Q: What does DFT-PBEsol give for Pb$_3$Mg$_2$S$_3$Se$_2$ in R-3m?
A: The formation energy is -0.84 eV per atom.

Q: What does DFT-HSE06 give for GaPtCoTi in I-4m2 (at 4 GPa)?
A: The lowest optical phonon at the zone centre (negative if imaginary) is 148.6 cm⁻¹.

Task: estimate the PET-OMat-S+D3(BJ) (machine-learned potential) result for ordered Cd$_{0.75}$Zn$_{0.25}$S$_{0.25}$Te$_{0.75}$ in R3m.
Answer: formation energy -0.41 eV per atom

Task: estimate the DFT-r2SCAN result for ordered CaAuAs$_{0.5}$Sb$_{0.5}$ in P3m1.
Answer: computed band gap 0.00 eV

Q: What does DFT-r2SCAN give for FeCeGe$_3$ in I4mm (remark: without LO-TO splitting)?
A: The highest zone-center phonon is 325 cm⁻¹.

Q: What does DFT-r2SCAN give for CdSr$_2$Ba in I4/mmm?
A: The density of states within about 0.2 eV of the Fermi level is 0.974 states/eV per atom.

Q: What does MVS give for ordered Cs$_{0.5}$Rb$_{0.5}$Li$_2$As$_{0.5}$P$_{0.5}$ in Pmm2 (remark: doubtful)?
A: The hole mass (harmonic mean over directions) is 0.544 m_e.

Q: What does DFT-r2SCAN give for ordered Ge$_{0.8}$Sn$_{0.2}$ in C2/m?
A: The density is 5.407 g/cm³, the mean distance to the nearest neighbour is 2.490 Å, the lattice constant a is 21.51 Å, the lattice constant b is 4.138 Å, the lattice constant c is 5.869 Å and the β of the conventional cell is 105.7 °.

Q: What does DFT-PBEsol give for ZrCs$_2$Br$_5$I in I4mm (+0.8% biaxial strain in the (100) plane)?
A: The lowest optical phonon at the zone centre (negative if imaginary) is 18.77 cm⁻¹, the mean electronic relative permittivity is 3.741 and the long-wavelength refractive index (mean over directions) is 1.934.

Q: What does DFT-r2SCAN give for ordered Ga$_{0.5}$Al$_{1.5}$PBi in R3m (-0.75% biaxial strain in the (0001) plane)?
A: The lowest optical phonon at the zone centre (negative if imaginary) is 30.59 cm⁻¹.

Q: What does DFT-HSE06 give for Au$_4$V in I4/mmm (+3% biaxial strain in the (001) plane, other dimensions held)?
A: The density of states within about 0.2 eV of the Fermi level is 0.455 states/eV per atom, the energy relative to the unstrained cell is 28.58 meV/atom and the mean in-plane stress, positive in tension is 8.373 GPa.

Task: estimate the DFT-r2SCAN result for AuPt$_6$As in Fm-3m.
Answer: volume 15.7 Å³ per atom

Task: estimate the PET-OMat-S (machine-learned potential) result for ordered Mg$_{0.2}$Hg$_{0.6}$Zn$_{0.2}$Te in R3m (at 3 GPa) (remark: without LO-TO splitting).
Answer: highest zone-center phonon 278 cm⁻¹

Task: estimate the PET-OMat-S (machine-learned potential) result for B$_5$N$_4$P in I-4.
Answer: formation energy -0.76 eV per atom

Q: What does DFT-r2SCAN give for PtNi$_5$Cr$_2$ in I4/mmm?
A: The volume is 11.8 Å³ per atom.

Task: estimate the DFT-PBEsol result for Bi$_2$Mn$_2$Eu in P-3m1 (remark: not the ground state).
Answer: elastic constant C13 30.08 GPa, elastic constant C33 59.77 GPa, elastic constant C44 7.56 GPa, largest spin moment on one atom 6.887 μB, Poisson's ratio (Hill average) 0.380 and longitudinal speed of sound in a polycrystal 2.452 km/s

Task: estimate the DFT (LDA) result for Hf3TiRh2 in P4mm (-0.75% biaxial strain in the (001) plane).
Answer: density of states within about 0.2 eV of the Fermi level 0.693 states/eV per atom

Task: estimate the HSEsol result for InFeBa$_2$O$_6$ in Fm-3m (remark: not the ground state; doubtful).
Answer: computed band gap 0.49 eV

Q: What does DFT-r2SCAN give for KScTe$_2$ in R3m?
A: The computed band gap is 1.30 eV.

Task: estimate the EAM (force field) result for L21 AlPd$_2$Zr (+3% biaxial strain in the (001) plane) (remark: without LO-TO splitting).
Answer: highest zone-center phonon 225 cm⁻¹

Q: What does HISS+SOC give for In$_2$AgNiCu in Cm?
A: The density of states within about 0.4 eV of the Fermi level is 0.332 states/eV per atom.

Task: estimate the WC result for CdK$_2$SiTe$_4$ in I-42m.
Answer: volume 31.8 Å³ per atom

Task: estimate the DFT-HSE06 result for AcLi$_2$NaP$_2$ in P-3m1 (-3% biaxial strain in the (0001) plane).
Answer: computed smallest direct gap 1.688 eV

Q: What does DFT-r2SCAN give for Mg2CoAl3 in P63/mmc?
A: The formation energy is -0.16 eV per atom.

Task: estimate the TPSSh result for orthorhombic copper germanate (-1.5% uniaxial strain along [010], other dimensions held) (remark: not the ground state).
Answer: computed band gap 1.90 eV
In experiments on unstrained CuGeO3 (orthorhombic chain germanate, Pmma), the band gap is 3.5 eV (optical absorption).

Q: What does DFT-PBEsol give for YNa$_2$Ba in P4/mmm (on the lattice of BaCa2Y)?
A: The lowest optical phonon at the zone centre (negative if imaginary) is 42.92 cm⁻¹.

Q: What does DFT-HSE06 give for Mg2TiSn in P4/mmm?
A: The volume is 19.6 Å³ per atom.

Q: What does HSE12+SOC give for ZrRuRh2B in P4/mmm?
A: The density of states within about 0.2 eV of the Fermi level is 0.406 states/eV per atom.

Q: What does DFT-r2SCAN give for ordered Cd$_{0.4}$Zn$_{0.6}$Se in I-4m2?
A: The static dielectric constant is 9.9.

Q: What does r2SCAN+SOC give for WZrN$_2$ in P-6m2?
A: The formation energy is -0.85 eV per atom.

Task: estimate the DFT (LDA) result for Cd3ZnS2Te2 in R3m (remark: doubtful: it includes the strain energy of another functional's geometry).
Answer: formation energy -0.50 eV per atom

Task: estimate the PET-OMat-S (machine-learned potential) result for Cr2FeAl in Pmmm (-1.2% biaxial strain in the (001) plane).
Answer: energy relative to the unstrained cell 2.591 meV/atom and mean in-plane stress, positive in tension -3.258 GPa